Within LDA, TiNbAlC (P3̄m1, no. 164) (P3̄m1 site ordering, fraction of unlike pairs = 0%) is found to have a density of electronic states g(E) within roughly 0.4 eV on either side of the Fermi level of 0.357 states/eV per atom. α-cristobalite SiO₂ was studied in PBE (remark: without LO-TO splitting), where its highest Γ-point phonon frequency equals 1167 cm⁻¹. In the lab, SiO2 (P41212) shows a highest zone-centre phonon of 1196 cm⁻¹ (powder, infrared spectroscopy). TaNb₃O₈ (Pmmm, no. 47) (+2% isotropic strain within the (010) plane) was studied in SevenNet-0 (machine-learned potential), where its atomic volume equals 13 Å^3/atom. FeCl2 (C2/m) was studied in r²SCAN (remark: not the ground state), where its net magnetic moment μ equals 0.0 μB/atom. As measured, FeCl2 (R-3m) has a saturation moment per atom of 1.467 μB (single crystal, in a saturating field, 4.2 K, saturation magnetisation above the metamagnetic transition). Within SevenNet-0 (machine-learned potential), LiBaBi (P-62m) (+1% uniaxial strain along [0001]) (remark: without LO-TO splitting) is found to have a highest Γ-point phonon frequency of 197 cm⁻¹. Within PBEsol, TiRu3O8 (P2/m) (-1% biaxial strain in the (001) plane) is found to have a longest O bond length in the first coordination shell of 1.982 angstrom and an out-of-plane strain ε⊥ for the (001) orientation of 1.513 %. CsLiZnF₄ (P4/mmm, no. 123) was studied in mBJ, where its direction-averaged hole mass mh (harmonic mean) equals 2.268 m₀. BaGe₂V₂O₈ (P3̄m1, no. 164) was studied in r²SCAN, where its net magnetic moment μ equals 0.3 μB/atom. NbGe₂ (I4/mmm, no. 139) (at the lattice parameters of NbSi₂) was studied in LDA, where its density of electronic states g(E) within roughly 0.2 eV on either side of the Fermi level equals 0.294 states/eV per atom and its Fermi-surface average of vF equals 7.082 10⁵ m/s. Within MACE-MPA-0 (machine-learned potential), cubic perovskite SrTaO₃ (Pm3̄m, no. 221) is found to have a bulk modulus B of 183 GPa. Within PBEsol, CoGe (P3̄m1, no. 164) is found to have a net magnetic moment μ of 0.7 μB/atom. HgSnSeTe (Ima2, no. 46) was studied in revTPSS (remark: doubtful: the gap is so narrow that the bands may be crossed or inverted), where its calculated E_gap equals 0.0 eV. Within r²SCAN, AgCuAl2 (P-6m2) (-0.5% biaxial strain in the (0001) plane) is found to have an atomic volume of 15 Å^3/atom. pyrite-type ZnSe₂ was studied in LDA, where its atomic volume equals 20 Å^3/atom. KLi₃H₈N₄ (I4̄, no. 82) was studied in HSE06@PBE, where its calculated E_gap equals 3.7 eV. Within SevenNet-l3i5 (machine-learned potential), SnGeS₂ (R3̄m, no. 166) is found to have a frequency of the lowest Γ-point optical mode (negative values denote imaginary frequencies) of -106.8 cm⁻¹. Within LDA, 4H-SiC is found to have a calculated minimum vertical band gap of 3.309 eV. Measurements on SiC (3C, F-43m) find a smallest direct gap of 6.0 eV (298 K). Y₂CoGa₈ (P4/mmm, no. 123) (ε_[001] = -1%, uniaxial) was studied in r²SCAN, where its density of electronic states g(E) within roughly 0.4 eV on either side of the Fermi level equals 0.325 states/eV per atom, its elastic strain energy equals 0.926 meV atom⁻¹ and its uniaxial stress (tension positive) equals -1.487 GPa. WTiCN (P-3m1) was studied in PBEsol, where its unit-cell parameter a equals 2.912 angstrom, its c equals 11.02 angstrom, its density equals 10.58 g cm⁻³, its nearest-neighbor distance averaged over all atoms equals 2.153 angstrom, its minimum distance from W to its nearest neighbors equals 2.155 angstrom and its longest W bond length in the first coordination shell equals 2.220 angstrom. Within LDA, cubic Laves phase LaAl2 (Fd-3m) is found to have a formation energy from the elements of -0.5 eV per atom. As measured, it has a formation enthalpy of -36 kcal/mol (298 K). Within PBE+D3(BJ), Li₄PbN₂ (I4₁/amd, no. 141) (remark: doubtful: it includes the strain energy of another functional's geometry) is found to have a formation energy from the elements of -0.2 eV per atom. Na2Zn2CS (P4mm) (on the lattice of Na2Mn2CS) was studied in PBEsol, where its nearest-neighbor distance averaged over all atoms equals 2.358 angstrom and its average Zn-site bond length (2 nearest neighbors) equals 2.017 angstrom. Within PBEsol, MgRuP2 (R3m) is found to have an atomic volume of 20 Å^3/atom. PrFeIrSi₂ (P4/nmm, no. 129) was studied in PBE, where its atomic volume equals 17 Å^3/atom. Within PBE, Zn₂SSe (P3m1, no. 156) (+2% isotropic strain within the (0001) plane) is found to have a frequency of the lowest Γ-point optical mode (negative values denote imaginary frequencies) of 61.00 cm⁻¹. Within LDA, InGa₅N₂As₄ (Pm, no. 6) is found to have a density of electronic states g(E) within roughly 0.4 eV on either side of the Fermi level of 0.108 states/eV per atom. Within PBE, Hf₂Zr₃O₁₀ (I4/mmm, no. 139) (+3% biaxial strain in (001), no Poisson relaxation) (remark: doubtful) is found to have an elastic strain energy of 35.74 meV atom⁻¹. Within PBE, SnGeN₂ (Ima2, no. 46) (+1% isotropic strain within the (001) plane) is found to have an atomic volume of 15 Å^3/atom. IrPt₂NiGe₂ (P4̄m2, no. 115) was studied in PBEsol, where its density of electronic states g(E) within roughly 0.2 eV on either side of the Fermi level equals 0.385 states/eV per atom. InGaAlAs3 (P3m1) was studied in GFN1-xTB (tight binding), where its atomic volume equals 24 Å^3/atom. Within PBE, MnPtNi₂ (Pmmm, no. 47) (ε_[001] = +1%, uniaxial) is found to have a density of electronic states g(E) within roughly 0.2 eV on either side of the Fermi level of 1.229 states/eV per atom, a Fermi-surface average of vF of 2.272 10⁵ m/s, a spin polarization near the Fermi level of -18.41 %, a largest on-site spin moment of 3.510 μB, an elastic strain energy of 0.963 meV atom⁻¹ and a uniaxial stress (tension positive) of 2.034 GPa. Hf₄Nb (P3̄m1, no. 164) was studied in SCAN, where its density of electronic states g(E) within roughly 0.2 eV on either side of the Fermi level equals 0.783 states/eV per atom.